DFT results

compound; space group; system; method; remark; electron work function [eV]; observed
MoGe₂ (molybdenum digermanide); Pnma, no. 62; (001) face, 8.5 Å thin film; DFT (PBE); -; 4.02; -
HfTi₂N₃ (hafnium titanium nitride); I4/mmm, no. 139; (110) face, 8.7 Å thin film; DFT (PBEsol); -; 2.46; -
YAs; -; (001) film, about 12 Å thick, with Lu for the outermost Y; r2SCAN meta-GGA; -; 4.15; -
Cu₂InAl₃ intermetallic; Fmm2, no. 42; (110) face, 8.7 Å thin film; DFT (PBE); -; 4.18; -
Ta₂AsP(010); Imm2, no. 44; 6.8 Å thin film; DFT (PBE); -; 4.73; -
Ta₂Mo intermetallic; Fmmm, no. 69; (001) face, 20.4 Å thin film; SCAN; -; 4.75; -
NbP2; C2/m; (100) surface, 11.6 Å film; HSE06 hybrid DFT; -; 3.69; -
CsCl-type LiAg(110); Pm3̄m, no. 221; 11.2 Å thin film; rSCAN; -; 3.67; -
simple cubic germanium(001); -; 10.8 Å thin film; DFT-LDA; -; 4.34; Ge (Fd-3m): work function = 4.77 eV ((001) face)
Ni3Al4; C2/m; (001) surface, 13.6 Å film; vdW-DF-cx; -; 4.23; -
NbSe₂ (niobium diselenide); P6₃/mmc, no. 194; nanosheet, 1 ML; optB88-vdW; -; 5.69; NbSe2 (P63/mmc): work function = 5.9 eV
InSb; -; (110) film, about 9 Å thick, with N for the outermost Sb; DFT (PBEsol); -; 4.62; -
AuCuCd₂Pb₂ intermetallic; F222, no. 22; (110) face, 4.8 Å thin film; revPBE+D3(BJ); -; 4.06; -
IrCuAl₂ intermetallic; -; film with its surfaces parallel to the (110) planes, thickness ≈ 8 Å, Ta substituted for the outermost Al; DFT (PBEsol); -; 4.41; -
FeCoNi₂ intermetallic; Pmmm, no. 47; (110) face, 4.0 Å thin film; DFT (PBEsol); -; 5.21; -
CsCl-type ruthenium monosilicide(110); Pm3̄m, no. 221; 10.4 Å thin film; DFT (PBE); -; 4.89; -
AuCuBi intermetallic; P4/nmm, no. 129; (100) face, 8.4 Å thin film; DFT (PBEsol); -; 4.62; -
FeCoPd₂ intermetallic; Pmmm, no. 47; (110) face, 4.4 Å thin film; DFT (PBE); -; 4.85; -
IrSi₂ (iridium silicide); Fm3̄m, no. 225; (111) face, 6.6 Å thin film; r2SCAN meta-GGA; -; 5.13; -
PTaC2; R3m; (11-20) surface, 9.1 Å film; DFT (PBEsol); -; 3.81; -
PtGa intermetallic; P2₁3, no. 198; (001) face, 5.0 Å thin film; r2SCAN meta-GGA; -; 4.86; -
CuAu-type NaBi(110); -; 4.8 Å thin film; r2SCAN+rVV10; -; 2.92; -
MoP; P-6m2; (11-20) surface, 8.0 Å film; PW91; -; 4.56; -
TaS₂ (tantalum disulfide); -; I-on-S substitution in a sheet, 1 in every 24 substituted; DFT (PBE); doubtful; 5.84; -
Ta₃CN₂(010); Amm2, no. 38; 13.8 Å thin film; DFT (PBE); -; 4.41; -
HfTiSi2; Pmn21; (100) surface, 3.7 Å film; DFT (PBE); -; 4.13; -
B20 cobalt monogermanide(001); -; 4.6 Å thin film; DFT (PBE); -; 4.54; -
Nb₂CTe(100); Imm2, no. 44; 4.8 Å thin film; DFT (PBE); -; 4.07; -
B1 yttrium nitride(110); -; 8.7 Å thin film; DFT (PBE); -; 2.62; -
Hf; Fm-3m; (110) surface, 9.4 Å film; DFT (PBE); -; 2.81; Hf (P63/mmc): work function = 3.9 eV (commercially pure, 0.2-3% Zr)
PtNiAl₂ intermetallic; I4/mmm, no. 139; (100) face, 10.4 Å thin film; r2SCAN meta-GGA; -; 4.83; -
antifluorite magnesium plumbide(111); -; 4.0 Å thin film; DFT (PBE); -; 3.60; -